Co3Pt3NiSn (Amm2); SevenNet-l3i5 (machine-learned potential); shear modulus (Hill average) 59.37 GPa; Young's modulus (Hill average) 162.5 GPa; Poisson's ratio (Hill average) 0.368; longitudinal speed of sound in a polycrystal 4.545 km/s; transverse speed of sound in a polycrystal 2.075 km/s; elastic Debye temperature 287.9 K
AsS (P63/mmc), under 4.5 GPa pressure; HSE06+D3(BJ) (remark: doubtful: it includes the strain energy of another functional's geometry); enthalpy relative to the C2/c structure 383.9 meV/atom
Cd3S2Te (Immm); hybrid DFT (HSE06) (remark: doubtful: it includes the strain energy of another functional's geometry); energy of formation -0.48 eV/atom
ZnInF6 (R-3), ε_[0001] = +2.4%, uniaxial; DFT-PBEsol; density of states within about 0.2 eV of the Fermi level 1.093 states/eV per atom; energy relative to the unstrained cell 1.375 meV/atom; uniaxial stress, positive in tension 0.939 GPa
FePt2Ni8 (C2/m); SevenNet-0 (machine-learned potential) (remark: without LO-TO splitting); top optical phonon 255 cm-1
Cd4HgSTe4 (R3m); GW (G0W0@r²SCAN); calculated band gap 0.66 eV
ZnSe (P63/mmc); rev-vdW-DF2; density of states within about 0.2 eV of the Fermi level 0.172 states/eV per atom; mean Fermi velocity 3.483 10⁵ m/s; energy relative to the R-3m structure 134.7 meV/atom
Co2Pt2NiAl (C2/m), ε_[001] = -1.5%, uniaxial; PET-OMat-S (machine-learned potential); energy relative to the unstrained cell 1.973 meV/atom; uniaxial stress, positive in tension -3.348 GPa
NdYIn2Al4 (P4/mmm); DFT (r2SCAN); density of states within about 0.2 eV of the Fermi level 0.509 states/eV per atom; spin polarisation near the Fermi level 17.92 %; shear modulus (Hill average) 56.58 GPa; Young's modulus (Hill average) 133.1 GPa; elastic constant C11 141.4 GPa; elastic constant C12 36.52 GPa
CdSnBr6 (P-3); MACE-MPA-0 (machine-learned potential); volume 34.6 Å³/atom
Mn2Fe3Pt3 (R3m), under 3 GPa pressure; DFT (r2SCAN); volume 13.9 Å³/atom
BaZnCdGa2 (Imm2), keeping the BaZnInGa2 lattice; DFT-PBEsol; density of states within about 0.2 eV of the Fermi level 0.419 states/eV per atom; shear modulus (Hill average) 29.63 GPa; Young's modulus (Hill average) 73.80 GPa; Poisson's ratio (Hill average) 0.245; longitudinal speed of sound in a polycrystal 3.659 km/s; transverse speed of sound in a polycrystal 2.126 km/s
HfTa3C3Si (R3m); mBEEF (remark: doubtful: it includes the strain energy of another functional's geometry); energy of formation -0.58 eV/atom
In2GaTe2S (P4mm), at 2 GPa; rev-vdW-DF2; reflectance at 589 nm 40.21 %; refractive index at 589 nm 3.349; extinction coefficient at 589 nm 1.868; refractive index at 193 nm 0.891; extinction coefficient at 193 nm 2.062
Pb2Zr3O8 (C2/m), +1% isotropic strain within the (010) plane; hybrid DFT (HSE06); lattice constant a 12.73 Å; lattice constant b 6.427 Å; lattice constant c 5.598 Å; density 6.308 g/cm³; mean distance to the nearest neighbour 2.123 Å; shortest distance from O to its first shell of neighbours 2.066 Å
Mg2ZrTiO6 (R3), +1% isotropic strain within the (11-20) plane; hybrid DFT (HSE06); calculated smallest direct gap 5.367 eV; median energy of the optical transitions 9.168 eV
zinc-blende BeS (F-43m), +2% biaxial strain in the (001) plane; PBEsol+D3(BJ); mean electron mass 0.37 m_e
C6Br6 (P21/c); r²SCAN+D3(BJ); density 3.631 g/cm³; mean distance to the nearest neighbour 1.640 Å; lattice constant a 8.338 Å; lattice constant b 3.972 Å; lattice constant c 16.98 Å; β of the conventional cell 116.3 °
CdSnZn2O4 (Imm2), keeping the MgSnZn2O4 lattice; HSE06+D3(BJ); calculated smallest direct gap 2.376 eV
Al3In3N3P2As (P1), on the lattice of Al3Ga3N3P2As; hybrid DFT (HSE06); calculated band gap 0.43 eV
δ-WN (P-6m2), ε_[0001] = +4.5%, uniaxial; DFT (LDA); volume 10.1 Å³/atom; vs measured: unstrained WN (P-6m2): volume 10.23 Å³/atom (diffraction)
NpS (Fm-3m), +0.8% isotropic strain within the (001) plane; HSE12s (remark: doubtful: the cells may be in different spin or electronic states, so their differences needn't come from the stated change); net moment 2.06 μB/atom
WMoAs2Br2 (P3m1), +2% biaxial strain in (0001), no Poisson relaxation; r²SCAN+rVV10; calculated smallest direct gap 0.938 eV
C6H9BrN2Se2 (C2/c); HSE06+D3; mean distance from the Se site to its 2 nearest neighbours 1.884 Å